NiCd (space group Fd-3m, No. 227) was studied in r²SCAN, where its calculated density equals 9.33 g/cm³, its energy above the convex hull of competing phases equals 15 meV atom⁻¹, its cohesion energy equals 2.87 eV per atom and its DOS at the Fermi level equals 0.60 per eV per atom. LaO(O$_2$) (space group Cmcm, No. 63) was studied in r²SCAN with spin-orbit coupling in second variation (remark: hardly tested for such a crystal), where its orbital magnetic moment of the most magnetic atom (r2SCAN) equals 0.000 μB. The (111) facet of Nb$_3$Zn$_3$N (space group Fd-3m, No. 227) was studied in r²SCAN, where its surface energy per unit area equals 2.1 J/m². Within a photovoltaic cell's simulation (drift-diffusion, with HSE06's gap and AMSET on r²SCAN's bands), ZnAs2 (space group P21/c) is found to have an optical-to-electrical conversion efficiency under 450 nm laser irradiation of 16.11 %, a J–V curve fill factor at a laser wavelength of 450 nm of 76 %, a short-circuit current per unit incident power under 450 nm laser illumination of 360 mA/W and an open-circuit voltage (V$_{OC}$) at a laser wavelength of 450 nm of 0.59 V. Within HSE06, NaIrF6 (space group R-3) is found to have a calculated band gap of 2.0 eV. Within AFQMC on cohesion (with the RPA's size correction), GePN$_3$ (space group P2$_1$, No. 4) is found to have an AFQMC cohesive energy of 4.675 eV per atom and a ratio of the correlation contribution to the total cohesive energy of 51 %. TaMnIr$_2$ (space group P4/mmm, No. 123) was studied in r²SCAN, where its calculated density equals 17.40 g/cm³, its energy above the convex hull of competing phases equals -10 meV atom⁻¹, its cohesion energy equals 6.93 eV per atom and its DOS at the Fermi level equals 0.53 per eV per atom. Within r²SCAN, ordered Mg$_{0.4}$Cd$_{0.6}$Te$_{0.2}$S$_{0.8}$ (space group Cm, No. 8) is found to have a calculated density of 4.12 g/cm³, an energy above the convex hull of competing phases of 40 meV atom⁻¹ and a cohesion energy of 3.14 eV per atom. La$_3$Pd$_4$Zn$_4$ (space group Immm, No. 71) was studied in r²SCAN, where its net magnetic moment μ equals 0.0 Bohr magnetons per atom. Within r²SCAN, the (010) facet of MgHf$_2$N$_3$ (space group Pnma, No. 62) is found to have a surface energy per unit area of 1.5 J/m². Within r²SCAN, Co$_2$PS$_3$ (space group P2$_1$, No. 4) is found to have a calculated density of 4.99 g/cm³, an energy above the convex hull of competing phases of 36 meV atom⁻¹, a cohesion energy of 4.12 eV per atom and a DOS at the Fermi level of 0.22 per eV per atom. Within PBEsol+DMFT at 600 K, Sc$_4$TiN$_5$ (space group I4/mmm, No. 139) is found to have a share of the density of states projected onto magnetic ions at the poorer gap edge in dynamical mean-field theory (0 if there is no gap or a wide band sets it) of 0.00 %. AgIn$_3$As$_2$S$_2$ (space group P-4m2, No. 115) was studied in r²SCAN, where its modulus of elasticity in shear equals 21 GPa and its elastic modulus (E) equals 56 GPa. Within r²SCAN, AgSnF$_6$ (space group P-1, No. 2) is found to have a calculated band gap of 0.9 eV. Within r²SCAN, Ba$_2$CoH$_6$ (space group Fm-3m, No. 225) is found to have a compression modulus of 44 GPa. Within r²SCAN, the (201) facet of Fe$_5$Pt$_3$ (space group Cmmm, No. 65) is found to have a surface energy per unit area of 2.2 J/m². Within the RPA on the volume (on r²SCAN's orbitals), gibbsite Al(OH)$_3$ (space group P2$_1$/c, No. 14) is found to have a volume in the random-phase approximation of 7.69 A^3/atom. When Al(OH)3 (P21/c) is measured, the volume is 7.39 Å³/atom (diffraction). Within r²SCAN, CaMg$_4$Pd$_2$ (space group P4$_2$/mnm, No. 136) is found to have a net magnetic moment μ of 0.0 Bohr magnetons per atom. Within r²SCAN, Sr3RhSn3 (space group Imm2) is found to have a calculated band gap of 0.0 eV. Within r²SCAN, Fe$_2$ReAl (space group P4/mmm, No. 123) is found to have a ΔE$_f$ of -0.1 eV per atom. SrCa$_2$Rh$_6$P$_6$ (space group Immm, No. 71) was studied in r²SCAN, where its compression modulus equals 97 GPa. Within r²SCAN+rVV10, ordered GaSb$_{0.125}$As$_{0.875}$ (space group F-43m, No. 216) is found to have a calculated density of 5.38 g/cm³, an energy above the convex hull of competing phases of 19 meV atom⁻¹ and a cohesion energy of 3.42 eV per atom. Within r²SCAN+U, Li$_5$Ni$_2$CoMn$_2$O$_{10}$ (space group P1, No. 1) is found to have a net magnetic moment μ of 0.0 Bohr magnetons per atom. Within r²SCAN+rVV10, TeSe$_5$ (space group C2, No. 5) is found to have a compression modulus of 22 GPa.